With SevenNet-l3i5 (machine-learned potential), we obtain for the silver gallium aluminum oxide Ag2GaAlO4 (P-3m1) a modulus of rigidity (Hill average) of 48.34 GPa, an aggregate Young's modulus Y (VRH) of 130.6 GPa, a C11 of 237.0 GPa, a C12 of 81.67 GPa, a C13 of 74.01 GPa and a C33 of 407.3 GPa.
As measured, Au (Fm-3m) has a longitudinal speed of sound of 3240 m/s (293 K, hard-drawn), a transverse speed of sound of 1.2 km/s (approximate) and a Debye temperature of 162.3 K (compiled low-temperature limit). Calculations on Au (Fm-3m) with SevenNet-l3i5 (machine-learned potential) yield a longitudinal sound velocity v_l (polycrystalline) of 2.904 km/s, a transverse sound velocity v_t of the polycrystalline aggregate of 0.739 km/s and an elastic Debye temperature θ_D of 95.56 K.
With r2SCAN, we obtain for SnSi3CGe3 (P3m1) a DOS near E_F (about ±0.4 eV) of 0.049 states/eV per atom.
With PBEsol, we obtain for C_{N} (next to 3 In and 3 Y) in yttrium scandium indium nitride Y2ScInN4 (R3m) (25% C) a unit-cell edge length a of 3.365 Å, a lattice constant c of 32.91 Å, a mean dopant-site bond length (CN = 6) of 2.419 Å and a relative change in volume per atom of 2.882 %.
Experiment gives ZrO2 (phase not stated) an electron affinity of 2.07 eV. Calculations on the anatase-type ZrO2 (110) surface (I41/amd) (7.1 Å film) with revPBE yield an EA of 2.7 eV.
Experimentally, undoped HfO2 (monoclinic, P21/c) has a band gap of 5.7 eV. With HSE06, we obtain for Cu_{Hf} in hafnium oxide HfO2 (P42/nmc) (1 in 8) a theoretical largest energy gap near the Fermi level of 4.110 eV, a theoretical energy gap between occupied and unoccupied states of 1.605 eV, a net μ_spin per cell of 3 μB and a max. atomic spin moment m_s of 0.982 μB.
Calculations on the Ga2 In1 P1 Sb2 (100) surface (I-4m2) (8.5 Å film) with PET-OMat-S (machine-learned potential) yield an E_surf of 0.4 J/m2.
Calculations on a (110)-cut slab of lead selenide PbSe (about 13 Å thick, with Sn for the outermost Pb) with HSE06@PBE yield a VBM depth below vacuum of 5.3 eV.
Calculations on a (11-20)-cut slab of Be1 P2 Si1 (about 11 Å thick (on the ordered crystal's own axes)) with PBEsol yield a unit-cell edge length a of 6.208 Å, a unit-cell parameter b of 6.244 Å, a nearest-neighbor distance averaged over all atoms of 2.151 Å and a geometric thickness (center to center of the outermost atoms) of 9.658 Å.
With PBEsol, we obtain for the (100) surface of YMn2GeC (Cmcm) (7.4 Å film) an E_surf of 2.2 J/m2.
With PBE, we obtain for a (100) slab of rhodium iridium oxide RhIrO4 (Cmmm) (12.8 Å film) an E_surf of 1.5 J/m2.
With PBEsol, we obtain for the Cd1 Ge1 N2 (11-20) surface (P3m1) (8.2 Å film) a VBM depth below vacuum of 5.0 eV.